Computed values

* BeHgS2 (P-4m2): HSE06 calculated band gap E_g 1.99 eV
* HfTiNbCu (P4mm), on the lattice of HfTiNbAu: HSEsol calculated band gap E_g 0.00 eV
* Y₄TiAl₅ (P4/mmm, #123): HSE06 calculated band gap E_g 0.00 eV
* VMnAl₂ (F4̄3m, #216): HISS calculated band gap E_g 0.50 eV
* Mn₃FeAl₄ (P4/mmm, #123), +1.5% biaxial strain parallel to (110): HSE03 (remark: doubtful: it relaxed to a cell whose proportions differ from the given one's by over 8%) calculated band gap E_g 0.00 eV
* Ag₂La₂ON₃ (Pm, #6): HSE06 calculated band gap E_g 0.00 eV
* CsAuCdTe₂ (Cmme, #67): LDA calculated band gap E_g 1.51 eV
* ZnS (P3m1, #156), +1% biaxial strain parallel to (101̄0): HSE06 calculated band gap E_g 3.19 eV [measured: unstrained ZnS (phase not stated): band gap 3.7 eV (0 K)]
* In2Al5As7 (R3m), on the lattice of In2Al5P7: HSE06 calculated band gap E_g 1.41 eV
* Zn₂Al (Fm3̄m, #225): HISS calculated band gap E_g 0.00 eV
* Si₅C (I4̄m2, #119), +1.5% biaxial strain parallel to (001): HSE06 (remark: doubtful) calculated band gap E_g 0.22 eV
* wurtzite CdSe (P6₃mc, #186): DD-RSH-CAM calculated band gap E_g 1.71 eV [measured: band gap 1.8 eV (hexagonal)]
* γ-WO₃: HSE06 calculated band gap E_g 2.67 eV [measured: band gap 2.8 eV (monoclinic)]
* HfNbGe₂ (Imm2, #44): PBEsol+DMFT calculated band gap E_g 0.00 eV
* KAgSbCl6 (C2): WC calculated band gap E_g 0.00 eV
* Ni₃InSn₂ (P6/mmm, #191): rSCAN calculated band gap E_g 0.00 eV
* Pt₂Cu₃Al₃ (P6̄2m, #189), in the Ni₂Cu₃Al₃ lattice: HSE12s calculated band gap E_g 0.00 eV
* YInGa₂N₄ (I4̄, #82), -3.6% biaxial strain parallel to (001): DD-RSH-CAM calculated band gap E_g 2.88 eV
* Ga₂AlB₂P₅ (Cm, #8), in the Ga₂AlB₂As₅ lattice: B3LYP calculated band gap E_g 2.27 eV
* Ga₂SeTe₂ (Cc, #9): sX-LDA calculated band gap E_g 1.71 eV [measured: Ga2SeTe2 (defect zincblende, vacancies without long-range order, F-43m): band gap 1.27 eV (optical transmission and reflectance)]
* In₂GeS (I4̄2d, #122): r²SCAN+SOC calculated band gap E_g 0.33 eV
* BaPt₂Sn₂ (I4/mmm, #139): HSE06 calculated band gap E_g 0.00 eV
* NbS (P6̄m2, #187): LDA calculated band gap E_g 0.00 eV
* Zn₅S₂SeTe₂ (Cm, #8): TASK calculated band gap E_g 2.38 eV
* MgZn₆In (P6̄m2, #187), in the MgCu₆In lattice: LDA calculated band gap E_g 0.00 eV
* RbNaAuSb (Ama2, #40): PBE0 calculated band gap E_g 1.89 eV
* Ge3Si (P-3m1): PBEsol (remark: doubtful: the gap is so narrow that the bands may be crossed or inverted) calculated band gap E_g 0.12 eV
* Mg₃Cd₅S₅Te₃ (P3m1, #156): r²SCAN+rVV10+SOC calculated band gap E_g 0.22 eV
* stannite Ag₂ZnSnS₄, +1.5% equibiaxial strain in (001), other strain components zero: evGW@r²SCAN calculated band gap E_g 1.38 eV
* Rb₂Mg₂H₄ClF (I4/mmm, #139): r2SCAN calculated band gap E_g 2.70 eV
* Hf₃S₂Se₂Te₂ (C2/m, #12): HSE06+D3(BJ) calculated band gap E_g 0.00 eV
* In₂ZrH₆ (P3̄m1, #164): MS2 calculated band gap E_g 0.00 eV